First-principles data

Calculations on trigonal NV6 (#162) (in the unit cell of Mn6N) with HSE06 yield a calculated band gap of 0.00 eV. With HSE06+D3, we obtain for orthorhombic ClScTe (#59) a calculated band gap of 1.22 eV. Calculations on MnP-type iridium monosilicide (#62) (+0.5% isotropic strain within the (001) plane) with GGA-PBEsol yield a calculated band gap of 0.00 eV. With r²SCAN+D3(BJ)-ATM, we obtain for tetragonal IrTi3 (#123) a calculated band gap of 0.00 eV. As measured, IrTi3 (A15, Pm-3n) has a band gap of 0 eV (a metal, no gap). With r²SCAN, we obtain for tetragonal AlNbW6 (#123) (+2.4% isotropic strain within the (001) plane) a calculated band gap of 0.00 eV. Calculations on Ni2CuAl (P4/mmm) with HSE06 yield a calculated band gap of 0.00 eV. Calculations on Ti4O5 (I4/m) with AM05 yield a calculated band gap of 0.00 eV. Calculations on orthorhombic Nb3ReSn4W4 (#38) with GGA-PBEsol yield a calculated band gap of 0.00 eV. With HSE06, we obtain for MnPd4Au (P-1) a calculated band gap of 0.00 eV. With GW (G₀W₀@r²SCAN), we obtain for Sr2CrTaO6 (P4/mbm) (remark: not the ground state) a calculated band gap of 1.42 eV. With r²SCAN0, we obtain for orthorhombic Li2NaS2Se2Ta (#42) a calculated band gap of 4.13 eV. Calculations on hexagonal SnO (tin(II) oxide) (#186) with DD-r²SCANH yield a calculated band gap of 1.99 eV. Measurements on SnO (P4/nmm) find a band gap of 0.7 eV. With r²SCAN, we obtain for rhombohedral AuSn (#166) a calculated band gap of 0.00 eV. In the lab, AuSn (B8_1, P63/mmc) shows a band gap of 0 eV (a metal, no gap). With TASK, we obtain for rhombohedral La2STe2 (#166) (+1.5% isotropic strain within the (0001) plane) a calculated band gap of 2.13 eV. Calculations on orthorhombic CaMgSe4Zn2 (#38) with DD-r²SCANH yield a calculated band gap of 3.27 eV. With evGW0@r²SCAN, we obtain for monoclinic Se4TeZr (#12) (-1.5% isotropic strain within the (100) plane) a calculated band gap of 1.08 eV.